Computed values

V (#229), +1% axial strain in the [001] direction | PET-OMat-S (machine-learned potential) | volume: 13.5 Å³ per atom [lab value: unstrained V (Im-3m): volume 13.86 Å³/atom (diffraction)]
HfZrTi2N4 (hafnium zirconium titanium nitride) (#123) | DFT (r2SCAN) | volume: 10.8 Å³ per atom
rutile RuO2, -0.5% axial strain in the [001] direction | DFT (LDA) | volume: 10.1 Å³ per atom [lab value: unstrained RuO2 (P42/mnm): volume 10.46 Å³/atom (diffraction)]
A-La2O3, +1.2% (0001) biaxial strain | DFT (PBEsol) | volume: 16.1 Å³ per atom [lab value: unstrained La2O3 (Ia-3): volume 18.62 Å³/atom (diffraction)]
rocksalt TiC, +2.4% (001) biaxial strain | DFT (r2SCAN) | volume: 10.5 Å³ per atom [lab value: unstrained TiC (Fm-3m): volume 10.13 Å³/atom (diffraction)]
TaScS2 (tantalum scandium sulfide) (#187) | r2SCAN+SOC | volume: 20.0 Å³ per atom
GeO2 (I41/amd) | PET-OMat-S+D3(BJ) (machine-learned potential) | volume: 10.7 Å³ per atom [lab value: GeO2 (P42/mnm): volume 9.26 Å³/atom (diffraction)]
ordered Si0.5Ge0.25Sn0.25 (#115), -2% (001) biaxial strain | WC | volume: 24.0 Å³ per atom
ordered Ta0.5Nb0.5N (#164) | DFT (PBEsol) | volume: 10.4 Å³ per atom
rhombohedral Sb (#166), under an applied pressure of 2 GPa | DFT (PBEsol) | volume: 28.6 Å³ per atom [lab value: Sb (R-3m) at ambient pressure: volume 30.14 Å³/atom (diffraction)]
TiSe2 (I41/amd) | GFN1-xTB (tight binding) (remark: doubtful: it relaxed to a cell whose proportions differ from the given one's by over 8%) | volume: 22.8 Å³ per atom [lab value: TiSe2 (P-3m1): volume 21.80 Å³/atom (diffraction)]
fluorite-type LaH2, +1% (001) biaxial strain | DFT (PBE) | volume: 15.2 Å³ per atom [lab value: unstrained LaH2 (Fm-3m): volume 15.09 Å³/atom (diffraction)]
hcp Re | PET-OMAD-S (machine-learned potential) | volume: 14.6 Å³ per atom [lab value: volume 14.71 Å³/atom (diffraction)]
Ru2IrNi (P3m1) | DFT (r2SCAN) | volume: 13.1 Å³ per atom
pyrite-type RhSe2 | DFT (PBE) | volume: 18.9 Å³ per atom [lab value: volume 17.84 Å³/atom (diffraction)]
wurtzite CdTe (P63mc), at 3 GPa | PET-MAD-S 1.6 (machine-learned potential) | volume: 32.9 Å³ per atom [lab value: CdTe (F-43m) at ambient pressure: volume 34.01 Å³/atom (diffraction)]
fcc Ag | DFT (r2SCAN) | volume: 17.3 Å³ per atom [lab value: volume 17.06 Å³/atom (diffraction)]
LiAlSi (lithium aluminum silicide) (#129) | DFT (r2SCAN) | volume: 17.8 Å³ per atom [lab value: LiAlSi (F-43m): volume 17.38 Å³/atom (diffraction)]
rocksalt SrS, -0.5% axial strain in the [001] direction | DFT (PBE) | volume: 28.0 Å³ per atom [lab value: unstrained SrS (Fm-3m): volume 27.27 Å³/atom (diffraction)]
famatinite-type InGa3P4 (I-42m) | DFT (PBEsol) | volume: 21.3 Å³ per atom
LiBSiO4 (#82), under an applied pressure of 10 GPa | DFT (PBEsol) | volume: 8.7 Å³ per atom [lab value: LiBSiO4 (I-4) at ambient pressure: volume 9.29 Å³/atom (diffraction)]
intermetallic NaPb3 (#221) | PET-OMAD-S (machine-learned potential) | volume: 28.6 Å³ per atom [lab value: volume 28.93 Å³/atom (diffraction)]
intermetallic LiAg (#166) | DFT (LDA) | volume: 14.3 Å³ per atom [lab value: LiAg (Pm-3m): volume 15.90 Å³/atom (diffraction)]
Al (Fm-3m), -0.75% biaxial strain in the (001) plane | PET-MAD-S 1.6 (machine-learned potential) | volume: 15.8 Å³ per atom [lab value: unstrained Al (Fm-3m): volume 16.60 Å³/atom (diffraction)]
SrCAs2 (#166) | PET-OMat-S (machine-learned potential) | volume: 35.0 Å³ per atom
AlB2N2P (I-4m2), +1.2% biaxial strain in the (001) plane | DFT (PBE) | volume: 9.6 Å³ per atom
β-Mg2Si | RPBE | volume: 22.0 Å³ per atom [lab value: volume 21.34 Å³/atom (diffraction)]
RbO3Br (#160), -0.5% (0001) biaxial strain | WC | volume: 17.9 Å³ per atom
TaWMoP3 (tantalum tungsten molybdenum phosphide) (#156) | DFT (r2SCAN) | volume: 14.9 Å³ per atom
intermetallic TiAl2 (#164) | PET-OMat-S (machine-learned potential) | volume: 16.6 Å³ per atom [lab value: TiAl2 (Cmmm): volume 16.09 Å³/atom (diffraction)]
ZrWN (zirconium tungsten nitride) (#156) | DFT (LDA) | volume: 13.5 Å³ per atom
half-Heusler LiCdAs (F-43m) | DFT (PBEsol) | volume: 20.3 Å³ per atom